| Formula | Symmetry | Case | Theory | Remark | Result | measured |
|---|---|---|---|---|---|---|
| indium aluminum phosphide In2Al3P5 | Cm, no. 8 | Vac_Al^{×} (site 1 of 3), 30 atoms/cell | r2SCAN | - | mean outward shift of the defect site's first shell of neighbours -0.636 Å; largest shift of a host atom 2.212 Å | - |
| Ca3PtAl3Sn2 | - | (10-10) film, about 12 Å thick (on the ordered crystal's own axes) | LDA | - | density of states within about 0.2 eV of the Fermi level 0.498 states/eV per atom | - |
| Nb2TaSi4Ge2 | P1, no. 1 | - | PBEsol | - | bulk modulus 181 GPa | - |
| VTaSi2As2 | P4mm, no. 99 | - | LAK | - | density of states within about 0.4 eV of the Fermi level 0.237 states/eV per atom | - |
| Ag-Cu compound AgCu3 | P4/mmm, no. 123 | (110) slab, d_slab = 9.5 Å | HSE03 | - | calculated band gap 0.00 eV | - |
| La-In compound La5In3 | I4/mcm, no. 140 | (100) slab, d_slab = 12.7 Å | HSE06 | doubtful: it includes the strain energy of another functional's geometry | surface energy 0.98 J/m² | - |
| strontium silver sulfide SrAg2S2 | P-3m1, no. 164 | (0001) slab, d_slab = 20.7 Å | r2SCAN | - | ionization potential 4.73 eV | - |
| La-Ni-Rh-Sn compound LaNiRhSn2 | P4/nmm, no. 129 | Vac_Ni^{×}, 30 atoms/cell | r2SCAN | - | density of states within about 0.4 eV of the Fermi level 0.547 states/eV per atom | - |
| Pt11Al5 | P2/m | neutral Pt vacancy (site 5 of 7), 32-atom cell | PBEsol | - | density of states within about 0.4 eV of the Fermi level 0.375 states/eV per atom | - |
| Ru-Ni compound Ru4Ni | Immm, no. 71 | - | SOGGA | doubtful: it includes the strain energy of another functional's geometry | formation energy 0.12 eV per atom | - |
| niobium selenide Nb5Se4 | I4/m, no. 87 | W_Nb (12-fold site), 1 of 15 replaced | rev-vdW-DF2 | doubtful: the average over energy may be far from the value at the Fermi level itself, and can even change the other way | density of states within about 0.4 eV of the Fermi level 0.586 states/eV per atom | - |
| CeOBiS2 (100) surface | P4/nmm, no. 129 | d_slab = 6.0 Å | PBEsol | doubtful | density of states within about 0.2 eV of the Fermi level 1.601 states/eV per atom | - |
| Bi2Se2Te | R3m, no. 160 | two-dimensional crystal, number of layers: 2 | PBEsol+D3 | - | calculated smallest direct gap 0.472 eV | bulk Bi2Se2Te (alloy, R-3m): band gap = 0.25 eV (ARPES at 10-80 K) |
| CrFe2Al | P4/mmm | - | LDA | - | net magnetic moment 0.00 μB per atom | CrFe2Al (Fm-3m): saturation moment per atom = 0.3952 μB (2 K, SQUID) |
| nickel hydride Ni2H | P-3m1, no. 164 | - | PBEsol+DMFT | - | largest lasting moment of a d shell in the paramagnet 0.203 μB; largest instantaneous moment of a d shell 1.013 μB | - |
| indium gallium aluminum antimonide In3Ga2AlSb6 | P-4m2, no. 115 | Sn_Ga, 1 of 4 replaced | PBEsol | doubtful | substitution energy 0.63 eV | - |
| Ca-Au-Bi compound Ca4AuBi3 | P4/mmm, no. 123 | Ag_Au, 1 of 4 replaced | r²SCAN+SOC | - | substitution energy 0.96 eV | - |
| Fe2BiSb3F16 | Cm | - | r2SCAN | doubtful | mean electron effective mass 4.75 electron masses | - |
| GeS2 | Fdd2, no. 43 | Si_Ge (site 1 of 2), 1 of 12 replaced | r²SCAN+D3(BJ) | doubtful: it includes the strain energy of another functional's geometry | substitution energy -1.01 eV | - |
| CoFe2Se4 | C2/m | (010) surface, 8.7 Å film | SevenNet-l3i5 (machine-learned potential) | - | surface energy 0.46 J/m² | - |
| Ta2O5 | Cmmm | neutral O vacancy (site 2 of 3), 28-atom cell | r2SCAN | - | mean outward shift of the defect site's first shell of neighbours -0.024 Å; largest shift of a host atom 0.139 Å | - |
| WRh2Co | - | (100) film, about 8 Å thick ({0001} on the underlying hexagonal axes) | rev-vdW-DF2 | - | density of states within about 0.2 eV of the Fermi level 0.925 states/eV per atom; spin polarisation near the Fermi level -18.61 %; largest spin moment on one atom 0.891 μB | - |
| titanium cobalt germanide Ti4Co7Ge6 | Im-3m, no. 229 | - | r2SCAN | - | density of states within about 0.4 eV of the Fermi level 0.738 states/eV per atom | - |
| LaLuO2Te | I4mm | - | r2SCAN | - | elastic constant C44 4.63 GPa; Poisson's ratio (Hill average) 0.367 | - |